According to HSE06@PBE, ordered Si₂.₅Ge₀.₅N₄ (Pm, monoclinic) (+1.5% (001) biaxial strain) has a calculated band gap of 5.19 eV.
At the DFT-r2SCAN level, ordered Sn₀.₂₅Ge₀.₇₅S (C2/m, monoclinic) shows a mean distance from the S site to its 6 nearest neighbours of 2.768 Å.
According to DFT-PBEsol, TaW2Mo (P2/m) (+2% uniaxial strain along [010]) has a volume of 16.1 Å³ per atom.
At the DFT-PBE level, AuLi (P6₃/mmc, hexagonal) shows a formation energy of -0.42 eV per atom.
Measurements on BaSe (Fm-3m) find a static permittivity of 10.7. According to DFT-PBEsol, NaCl-type barium selenide has a static dielectric constant of 13.7.
According to DFT-PBE, a freestanding sheet of cobalt(II) chloride (CoCl₂) (+2% in-plane uniaxial strain perpendicular to the shortest lattice vector) has a calculated band gap of 0.40 eV.
At the DFT-PBEsol level, orthorhombic platinum silicide (-3% (001) biaxial strain) shows a density of states within about 0.2 eV of the Fermi level of 0.257 states/eV per atom, an energy relative to the unstrained cell of 25.51 meV/atom and a mean in-plane stress, positive in tension of -9.097 GPa.
At the rev-vdW-DF2 level, CsRbBiTlCl₆ (F4̄3m, cubic) shows an electron effective mass of 0.29 electron masses.